Computed values

With PBEsol, we obtain for an ultrathin sheet of bismuth tellurochloride (-0.8% uniaxial strain along the shortest lattice vector) a calculated bandgap energy of 1.78 eV.
Calculations on zinc selenide (P6₃mc) (keeping the ZnS lattice) with PBE yield a m_e* of 0.12 m0. When unstrained ZnSe (F-43m) is measured, the electron mass is 0.13 m_e.
Calculations on BaSnHfTiO₆ (F4̄3m) with PBEsol yield a ΔH_f of -2.89 eV atom⁻¹.
Calculations on BaSrHf₂O₆ (Cmmm) with PBE0 yield a calculated minimum direct energy gap of 6.138 eV.
Calculations on HfZr₃O₈ (P4̄m2) ((001) in-plane biaxial strain of +1.6%) with PBE yield a relative change in the (001) interplanar spacing of -0.584 %.
With GW (G₀W₀@LDA), we obtain for InAlSb₂ (P4̄m2) (+2.4% [001] uniaxial strain) a calculated minimum direct energy gap of 0.934 eV.
With rev-vdW-DF2, we obtain for tetra-auricupride (AuCu) ((001) in-plane biaxial strain of +1%) a DOS within ~0.2 eV of E_F of 0.306 states/eV per atom and an average in-plane stress (tensile positive) of 1.096 GPa.
Calculations on Sn₂Si₆C₇Ge (P3m1) with PBEsol yield a unit cell dimension a of 3.257 Å, a unit-cell parameter c of 22.09 Å, a density of 4.604 g cm⁻³, a mean nearest-neighbor separation of 1.937 Å, a shortest Si–neighbor distance in the first coordination shell of 1.849 Å and a maximum distance from Si to its first-shell neighbors of 1.973 Å.
With vdW-DF-cx, we obtain for NbSnS₂Se₂ (P3m1) ((0001) in-plane biaxial strain of -0.8%) a DOS within ~0.2 eV of E_F of 0.403 states/eV per atom.
Calculations on vacancy-ordered double perovskite cesium tin(IV) iodide with PBEsol (remark: without LO-TO splitting) yield an ω_max(Γ) of 158 cm⁻¹.
Calculations on Mg2ZnO3 (Immm) (+1.5% biaxial strain in the (001) plane) with PBEsol yield a calculated bandgap energy of 2.68 eV.
With PET-OMAD-S (machine-learned potential), we obtain for MgAg5Cd4 (P4/mmm) (-2% biaxial strain in the (110) plane) a strain energy of 7.631 meV atom⁻¹ and an average in-plane stress (tensile positive) of -3.593 GPa.
With r2SCAN, we obtain for RuCo₃NiSi₁₀ (Cm) (at 12 GPa) a maximum distance from Si to its first-shell neighbors of 2.884 Å and a ΔV/V of -5.371 %.
With GW (G₀W₀@PBE), we obtain for HfPtS₄ (P2/m) (+3% [100] uniaxial strain) a calculated minimum direct energy gap of 1.701 eV.
Calculations on AgLaNCl (R3m) ((0001) in-plane biaxial strain of +3%) with LDA yield a strain energy of 14.93 meV atom⁻¹ and an average in-plane stress (tensile positive) of 4.091 GPa.
With PET-OMAD-S (machine-learned potential), we obtain for LiAg2Al2 (P4/nmm) a mean atomic volume of 18.5 Å³/atom.